Computed values

Compound, Symmetry, System, Method, Remark, Result, lab value
Ta2Ge, I4/mcm, -, DFT (r2SCAN), -, v_F (rms) 3.77 10⁵ m/s, -
MgNiGe(112) surface, Pnma, ISPIN = 1, DFT (r2SCAN), -, E_surf 1.2 J/m², -
Mg3Rh4B2, P2/m, -, DFT (r2SCAN), -, ρ 7.19 g/cm3; E_hull (compound itself excluded from the hull) 23 meV/atom; energy of cohesion 4.93 eV per atom; density of states at the Fermi level 0.30 per eV per atom, -
BaLaFeO4, I4mm, -, hybrid DFT (HSE06), -, average volume per atom 15 A^3/atom, -
La4Ce7O20(20-1) surface, P-1, -, DFT (r2SCAN), -, E_surf 0.8 J/m², -
NdBiO2Br2, P4mm, -, Boltzmann equation in the hybrid HSE06+D3, relaxed again to a c axis 9% shorter than its try's, ratio of maximum to minimum directional lattice thermal conductivity at 300 K from the Boltzmann transport equation with HSE06 5.28; proportion of κ_lat carried by interband phonon tunnelling at 300 K in HSE06 3.73 %; average frequency-normalised phonon broadening at 300 K at the HSE06 level 2.2 %; smallest principal value of the HSE06 BTE lattice thermal conductivity tensor at 300 K 0.91 W m-1 K-1; average lattice thermal conductivity at 300 K from the Boltzmann transport equation (HSE06) 3.51 W m-1 K-1, -
CuHg2BSe4, I-42m, (101) surface, r²SCAN+rVV10, -, E_surf 0.4 J/m², -
ordered Ga0.2Al0.8Sb(110) surface, Imm2, -, DFT (r2SCAN), -, E_surf 0.8 J/m², -
BeZnSi2As4, I-4, -, HISS, -, "HISS-predicted energy gap 2.04 eV; theoretical smallest vertical gap relative to the band gap E_g, both from HISS 0.00 eV", -
ThMnCo4, P-6m2, (11-20) surface, DFT (r2SCAN), -, E_surf 1.9 J/m², -
V13Re2, P-1, -, DFT (r2SCAN), -, compression modulus 196 GPa, -
WGe2, I4/mmm, -, DFT (r2SCAN), -, compression modulus 191 GPa, -
ordered In0.25Ga0.75Te, P63mc, -, r²SCAN+rVV10, -, E_f -0.4 eV per atom, -
Sc2SnTe4, C2/m, -, hybrid DFT (HSE06), -, theoretical E_g (direct) 1.02 eV; ρ 5.28 g/cm3; E_hull (compound itself excluded from the hull) 30 meV/atom, -
Sr2P, R-3m, -, DFT (r2SCAN), the magnetic order is undecided, net spin moment 0.3 μ_B/atom, -
Ca3Nd2Ge4, P21/c, -, hybrid DFT (HSE06), 4f levels left out, theoretical E_g (direct) 0.53 eV, -
ordered W0.25Mo0.75, Ibam, -, DFT (r2SCAN), -, ρ 12.18 g/cm3; E_hull (compound itself excluded from the hull) 380 meV/atom; energy of cohesion 5.83 eV per atom; density of states at the Fermi level 0.83 per eV per atom, -
Pt7Au2, P-31m, -, "Meep, on r²SCAN+rVV10", -, WGP extinction ratio at 193 nm 18.4 dB; optical transmission through the wire-grid polarizer (WGP) at 193 nm 28 %, -
NdZnIn, P63/mmc, -, DFT (r2SCAN), -, E_f -0.6 eV per atom, -
SrZn2P2(10-11) surface, P-3m1, -, DFT (r2SCAN), -, valence band maximum below the vacuum level 3.8 eV, "SrZn2P2 (P-3m1): ionisation energy = 5 eV (powder, photoelectron yield spectroscopy)"
ordered CuGaTe0.5S1.5, C2, "temperature: 900, bands: hse06, doping: 19", r²SCAN's bands fitted to HSE06's (with spin-orbit coupling), -, HSE06+SOC band gap of the bands used (negative for band overlap) 1.73 eV, -
MgGaVO4, P4122, -, r²SCAN+U, -, net spin moment 0.0 μ_B/atom, -
hexagonal Pd2Ge, -, -, r²SCAN+rVV10, -, net spin moment 0.0 μ_B/atom, -
MgPd6Ga, Cmmm, -, DFT (r2SCAN), -, average volume per atom 15 A^3/atom, -
Tl8S3Cl2, C2/m, -, HSE06 with spin-orbit coupling, -, theoretical band gap E_g 1.0 eV, -
Cr2TiO5, Cmcm, -, "r²SCAN+U, quasi-harmonic to first order", -, "mean linear thermal expansivity α (r2SCAN+U, T = 300 K) 4.8 ppm/°C; mean linear thermal expansion coefficient from 300 to 1000 K calculated with r2SCAN+U 6.3 ppm/°C; mean Grüneisen coefficient at 300 K using Hubbard-corrected r2SCAN 0.992; r2SCAN+U thermal pressure coefficient at 300 K 2.65 MPa/K", -
Nb3SiC, Cmcm, compare: mixture, RPBE against the same mixture relaxed again, -, energy above the competing-phase mixture (RPBE) -7 meV/atom, -
Y5AuTe4, I4/m, -, r²SCAN+rVV10, -, net spin moment 0.0 μ_B/atom, -
Dy2Ge2O7, C2/m, -, hybrid DFT (HSE06), -, E_f -2.7 eV per atom, -
Tc2CoSn3, Cmmm, -, DFT (r2SCAN), -, ρ 8.75 g/cm3; E_hull (compound itself excluded from the hull) 96 meV/atom; energy of cohesion 4.38 eV per atom; density of states at the Fermi level 0.54 per eV per atom, -
ZnCN2, I-42d, -, DD-RSH-CAM with spin-orbit coupling, -, theoretical excess of the smallest direct bandgap over the fundamental bandgap at the DD-RSH-CAM level 0.42 eV, -
Ba2ZnO3, C2/c, -, Boltzmann equation in the hybrid HSE06, -, "κ_C/(κ_P + κ_C) at 300 K (phonon BTE, HSE06) 25.30 %; maximum-to-minimum directional phonon thermal conductivity ratio at 300 K from HSE06 1.15; κ_L along the lowest-κ_L direction (HSE06, 300 K) 1.56 W m-1 K-1; average frequency-normalised phonon broadening at 300 K at the HSE06 level 4.8 %; average lattice thermal conductivity at 300 K from the Boltzmann transport equation (HSE06) 1.65 W m-1 K-1", -